First-principles data

With optB88-vdW, we obtain for a ZnCu₂Au(100) slab (#119) (7.5 Å slab) a calculated band gap of 0.00 eV.

With AM05, we obtain for a film, in (101̄1) orientation, of Ni₂PdCo₂ (ca. 9 Å thick, in the ordered crystal's own setting, outermost Pd sites occupied by Pt) a calculated band gap of 0.00 eV.

With DFT-HSE06, we obtain for a Cu₈Ni(001) slab (#139) (7.1 Å slab) a calculated band gap of 0.00 eV.

Calculations on a 2D sheet of ordered Hf₀.₈Zr₀.₂S₁.₆Te₀.₄ (#12) (1L) with rVV10 (remark: doubtful: the gap is so narrow that the bands may be crossed or inverted) yield a calculated band gap of 0.05 eV.

Calculations on Co₃U₂Ge (#194) with DFT-r2SCAN yield a calculated band gap of 0.00 eV.

With HSE06+D3(BJ), we obtain for a 2D sheet of VTi₂Se₆ (#12) (2 monolayers) a calculated band gap of 0.00 eV.

With DFT (LDA), we obtain for ScBi3Se4TeS (Cm) a calculated band gap of 0.72 eV.

With HISS, we obtain for the (100) surface of YNiGe3 (Cmmm) (8.1 Å film) a calculated band gap of 0.00 eV. Experimentally, bulk YNiGe3 (Cmmm) has a band gap of 0 eV (a metal, no gap).

With DFT-r2SCAN, we obtain for HfTa4C3N (Cm) a calculated band gap of 0.00 eV.

With DFT-HSE06, we obtain for a Gd₂S₃(001) slab (#62) (15.1 Å slab) a calculated band gap of 1.57 eV. In experiments on bulk Gd2S3 (phase not stated), the band gap is 2.55 eV.

With HISS, we obtain for an Au₂Nb₃(110) slab (#139) (7.2 Å slab) a calculated band gap of 0.00 eV.

With DFT-HSE06, we obtain for an Al₃AgY₃Ge₂(101̄0) slab (#189) (12.1 Å slab) a calculated band gap of 0.00 eV.

Calculations on an Au₃Sb₂(010) slab (#55) (4.2 Å slab) with HISS+SOC yield a calculated band gap of 0.00 eV.

Calculations on the (100) surface of PtAgCu2 (I4/mmm) (8.0 Å film) with HSE03 yield a calculated band gap of 0.00 eV.

With vdW-DF3-opt1, we obtain for K₂SiAsP (#46) a calculated band gap of 1.05 eV.

Calculations on HgZn₅Se₆ (#1) with DFT (LDA) yield a calculated band gap of 0.33 eV.